Simulation summary

Calculations on AgMg14Sb (P-6m2) (uniaxial strain ε = -1% along [0001]) with PBEsol yield a density of states N(E) averaged over approximately E_F ± 0.4 eV of 0.390 states/eV per atom, an E_strained − E_unstrained of 0.552 meV per atom and a longitudinal stress in uniaxial tension (+) or compression (−) of -0.785 GPa.

With vdW-DF, we obtain for ordered Ta0.25Nb0.75Co2 (P3m1) (nonmagnetic calculation) a density of states N(E) averaged over approximately E_F ± 0.4 eV of 1.482 states/eV per atom.

With r2SCAN, we obtain for Ru2NbZrSi2 (Pm) (at 2 gigapascals) a density of states N(E) averaged over approximately E_F ± 0.4 eV of 0.565 states/eV per atom.

Calculations on ordered Hf0.25Ti0.75Si (Pm) ([100]–[010] shear strain: +2.25%) with r2SCAN yield a density of states N(E) averaged over approximately E_F ± 0.4 eV of 0.351 states/eV per atom, an E_strained − E_unstrained of 3.695 meV per atom and a σ_shear of 3.430 GPa.

With r2SCAN+D3(BJ), we obtain for W3NbS7Se (P3m1) (uniaxial strain ε = +1.6% along [11-20]) a density of states N(E) averaged over approximately E_F ± 0.4 eV of 0.200 states/eV per atom, an E_strained − E_unstrained of 2.843 meV per atom and a longitudinal stress in uniaxial tension (+) or compression (−) of 3.180 GPa.

Calculations on Fe6ZrGe6 (P6/mmm) with PBE yield a density of states N(E) averaged over approximately E_F ± 0.4 eV of 0.845 states/eV per atom, a spin polarization near E_F of -19.31 % and a maximum site-projected spin moment of 1.921 μB. Experimentally, Fe6ZrGe6 (P6/mmm) has an ordered moment of 1.96 μB (for Fe, 2 K, powder neutron diffraction).

Calculations on In2SbBi (P4mm) (+0.75% (001) biaxial strain) with PBE+D3(BJ) (remark: doubtful) yield a density of states N(E) averaged over approximately E_F ± 0.4 eV of 0.305 states/eV per atom.

With LDA, we obtain for Mo3VGe4Si4 (Imm2) (+1.2% (001) biaxial strain) a density of states N(E) averaged over approximately E_F ± 0.4 eV of 0.310 states/eV per atom.

With PBE, we obtain for Ta2S5 (Pmm2) a density of states N(E) averaged over approximately E_F ± 0.4 eV of 0.314 states/eV per atom.

Calculations on Co7ZrSi8 (Pmmm) with LDA yield a density of states N(E) averaged over approximately E_F ± 0.4 eV of 0.596 states/eV per atom, a spin polarization near E_F of -1.73 % and a maximum site-projected spin moment of 0.203 μB.

With PBEsol, we obtain for Cu6Al5 (C2/c) (+1% biaxial strain in the (001) plane) a density of states N(E) averaged over approximately E_F ± 0.4 eV of 0.338 states/eV per atom, an E_strained − E_unstrained of 1.252 meV per atom and a ⟨σ_∥⟩ (tension positive) of 1.455 GPa.

With PBE, we obtain for Ta3Zr2HfN6 (Pmm2) (-0.5% (010) biaxial strain) a density of states N(E) averaged over approximately E_F ± 0.4 eV of 0.368 states/eV per atom, an E_strained − E_unstrained of 1.202 meV per atom and a ⟨σ_∥⟩ (tension positive) of -3.407 GPa.

With LDA, we obtain for ordered Sn0.75Si0.75Ge0.5C (P3m1) (at 5 gigapascals) a density of states N(E) averaged over approximately E_F ± 0.4 eV of 0.143 states/eV per atom.

Calculations on Ni7AuIn4 (P-6m2) (at 12 GPa) with PBE yield a density of states N(E) averaged over approximately E_F ± 0.4 eV of 0.621 states/eV per atom.

Calculations on Mo2NbVO10 (P4mm) with PBEsol yield a density of states N(E) averaged over approximately E_F ± 0.4 eV of 0.264 states/eV per atom, a spin polarization near E_F of -4.35 % and a maximum site-projected spin moment of 0.482 μB.

With BLYP, we obtain for Zn6HfSrGe3 (P-6) a density of states N(E) averaged over approximately E_F ± 0.4 eV of 0.307 states/eV per atom.